First-principles data

* AlZnCo3Ca (space group P2/m): r2SCAN+rVV10 density of states within about 0.2 eV of the Fermi level 0.652 states/eV per atom, spin polarisation near the Fermi level -28.09 %, largest spin moment on one atom 1.704 μB
* Al2ZnCu3 (space group P4/mmm): HSE06 hybrid DFT density of states within about 0.2 eV of the Fermi level 0.165 states/eV per atom
* TiNbCN (space group P4mm): HSEsol+SOC calculated band gap 0.00 eV
* Au2HgSiS3Te (space group Cm): r2SCAN meta-GGA calculated smallest direct gap 0.460 eV
* Al4AsBi3 (space group R3m): DFT (PBEsol) bulk modulus 48 GPa
* InZnNO (space group Pmc2_1): DFT (PBEsol) lowest optical phonon at the zone centre (negative if imaginary) 76.16 cm⁻¹
* GaLi2 (space group Cmcm): DFT-LDA lowest optical phonon at the zone centre (negative if imaginary) 74.30 cm⁻¹
* Ag2CuCoCa4N2 (space group I4/mmm): DFT (PBEsol) net magnetic moment 0.11 μB/atom
* Mn5Sc (space group F-43m): PET-OMat-S (machine-learned potential) (remark: not the ground state; without LO-TO splitting) highest zone-center phonon frequency 322 cm-1
* RuLaGe2 (space group R-3m), cell parameters taken from LaNiGe2: r2SCAN meta-GGA (remark: without LO-TO splitting) highest zone-center phonon frequency 259 cm-1
* Al3V2 (space group C2/m), +1% [001] uniaxial strain: r2SCAN meta-GGA lowest optical phonon at the zone centre (negative if imaginary) 197.8 cm⁻¹
* BaNiZnBr6 (space group P312): HSE06 hybrid DFT volume 31.0 Å³/atom
* KSbTe2 (space group R3m): DFT (PBEsol) (remark: without LO-TO splitting) highest zone-center phonon frequency 158 cm-1
* Ti3N2 (space group R3m), cell parameters taken from Hf3N2: r2SCAN meta-GGA (remark: doubtful) phonon-limited resistivity at 300 K 314.9 μΩ cm
* Rh6VW (space group P-6m2): DFT (PBEsol) bulk modulus 305 GPa
* HfSnSe2Te2 (space group C2/m), +1% biaxial strain in the (100) plane: rVV10 lowest optical phonon at the zone centre (negative if imaginary) 12.41 cm⁻¹
* CoMnHfGe (space group F-43m): WC formation energy -0.35 eV/atom
* GeNb3C3Sn (space group R3m): HSE06 hybrid DFT density of states within about 0.2 eV of the Fermi level 0.493 states/eV per atom
* Mg2AgCa3 (space group P4/mmm): MACE-MPA-0 (machine-learned potential) volume 29.3 Å³/atom
* Zn2Zr2CdMg (space group Imma): SOGGA11 density of states within about 0.4 eV of the Fermi level 0.568 states/eV per atom, energy of mixing from MgZrZn and CdZrZn in the P4/nmm structure -25.76 meV/atom
* Ga3ZnY3Ge2 (space group P-62m): DFT (PBEsol) formation energy -0.69 eV/atom
* Si3CGe2 (space group I-4m2), -1.2% [110] uniaxial strain: r2SCAN+rVV10 calculated band gap 0.00 eV
* ordered GaP0.2As0.8 (space group I-4m2), +1.6% equibiaxial strain in (001), other strain components zero: DFT (PBEsol) (remark: without LO-TO splitting) highest zone-center phonon frequency 336 cm-1
* Hg3GeO4 (space group P1): HSE06+D3(BJ) bulk modulus 40 GPa
* ZnLiPdCa (space group R3m): DFT (PBEsol) (remark: without LO-TO splitting) highest zone-center phonon frequency 346 cm-1
* Mn3Al2Zr (space group P4/mmm): DFT-LDA (remark: doubtful: it relaxed to a cell whose proportions differ from the given one's by over 8%) formation energy -0.10 eV/atom
* NbP (space group Pnma), cell parameters taken from WP: DFT (PBEsol) phonon-limited resistivity at 300 K 37.8 μΩ cm; vs lab value: unstrained NbP (I41md): resistivity = 73 μΩ cm (300 K)
* InMg3N (space group Pm-3m): PET-OMAD-S (machine-learned potential) longitudinal speed of sound in a polycrystal 5.538 km/s, transverse speed of sound in a polycrystal 3.207 km/s, elastic Debye temperature 415.2 K
* ordered In0.75Al0.25As (space group P3m1): DFT (PBEsol) (remark: without LO-TO splitting) highest zone-center phonon frequency 344 cm-1
* CuBaGe2 (space group R-3m): DFT (PBEsol) phonon-limited resistivity at 300 K 25.4 μΩ cm
* TlCs4Cl5 (space group I4): SevenNet-l3i5+D3(BJ) (machine-learned potential) lowest optical phonon at the zone centre (negative if imaginary) 29.05 cm⁻¹
* Rh3Sc (space group Pm-3m): r2SCAN meta-GGA density of states within about 0.2 eV of the Fermi level 0.807 states/eV per atom, mean Fermi velocity 4.381 10⁵ m/s